| compound | symmetry | system | method | result | experimental value |
|---|---|---|---|---|---|
| Sr2SnF8 | C2/m | - | PBEsol0 | theoretical widest band gap in the vicinity of the Fermi level 7.566 eV; theoretical energy gap between occupied and unoccupied states 7.566 eV | - |
| Ga8As5Sb3 | P-4 | - | B3PW91 | theoretical widest band gap in the vicinity of the Fermi level 1.129 eV; theoretical energy gap between occupied and unoccupied states 1.129 eV | - |
| ε-vanadium oxyphosphate | Cc | Si(P) center, 1-in-4 replacement | DFT-HSE06 | theoretical widest band gap in the vicinity of the Fermi level 2.749 eV; theoretical energy gap between occupied and unoccupied states 0.216 eV; M_tot per cell 1 μ_B; largest local spin magnetic moment μ_spin 0.243 μ_B | - |
| Ba3SrNb2O9 | P-3m1 | Re(Nb) center, Re doping level: 16.7% | MGGAC | theoretical widest band gap in the vicinity of the Fermi level 1.988 eV; theoretical energy gap between occupied and unoccupied states 0.000 eV | - |
| RbAcIn2Br6 | R3 | Hg(In) center (site 1 of 2), 1-in-6 replacement | DFT-r2SCAN | theoretical widest band gap in the vicinity of the Fermi level 2.818 eV; theoretical energy gap between occupied and unoccupied states 0.396 eV | - |
| pyrite-type GeN2 | Pa-3 | F(N) center, F doping level: 6.25% | DD-PBE0+SOC | theoretical widest band gap in the vicinity of the Fermi level 3.469 eV; theoretical energy gap between occupied and unoccupied states 3.469 eV | - |
| AgCuCdGeSe4 | I-4 | - | r²SCAN0 | theoretical widest band gap in the vicinity of the Fermi level 1.779 eV; theoretical energy gap between occupied and unoccupied states 1.779 eV | - |
| 15R-zinc(II) sulfide | - | Sb(Zn) center (site 2 of 5), Sb doping level: 5% | mBJ | theoretical widest band gap in the vicinity of the Fermi level 1.452 eV; theoretical energy gap between occupied and unoccupied states 0.000 eV | undoped ZnS (phase not stated): band gap 3.68 eV (300 K, direct) |
| wolframite-type gallium orthoniobate | - | - | DFT-HSE06 | theoretical widest band gap in the vicinity of the Fermi level 4.752 eV; theoretical energy gap between occupied and unoccupied states 4.752 eV | - |
| 3R-silver aluminum oxide | - | Ge(Ag) center, Ge doping level: 14.3% | DFT-HSE06 | theoretical widest band gap in the vicinity of the Fermi level 1.340 eV; theoretical energy gap between occupied and unoccupied states 0.000 eV; M_tot per cell 1 μ_B; largest local spin magnetic moment μ_spin 0.266 μ_B | undoped AgAlO2 (R-3m): optical gap 3.6 eV (powder, diffuse reflectance) |
| NaBrF2 | P63/mmc | Cl(Br) center, 1-in-8 replacement | Hartree-Fock | theoretical widest band gap in the vicinity of the Fermi level 11.24 eV; theoretical energy gap between occupied and unoccupied states 11.24 eV | - |
| GdH2O2Cl | P21/m | Hf(Gd) center, 1-in-4 replacement | DFT-PBEsol | theoretical widest band gap in the vicinity of the Fermi level 3.901 eV; theoretical energy gap between occupied and unoccupied states 0.000 eV | - |
| GaAs (gallium(III) arsenide) | - | - | PBE0 | theoretical widest band gap in the vicinity of the Fermi level 2.011 eV; theoretical energy gap between occupied and unoccupied states 2.011 eV | band gap 1.42 eV (cubic, direct) |
| Hf2SnS4Se2 | P-3m1 | - | DFT (LDA) | theoretical widest band gap in the vicinity of the Fermi level 0.468 eV; theoretical energy gap between occupied and unoccupied states 0.468 eV | - |
| Zn3InAlSe6 | R3 | V(Zn)⁰ center, supercell size: 33 atoms | Hartree-Fock | theoretical widest band gap in the vicinity of the Fermi level 7.960 eV; theoretical energy gap between occupied and unoccupied states 7.960 eV | - |
| HfGe3O8 | P2/m | Si(Ge) center (site 2 of 2), 1-in-12 replacement | DFT-HSE06 | theoretical widest band gap in the vicinity of the Fermi level 3.555 eV; theoretical energy gap between occupied and unoccupied states 3.555 eV | - |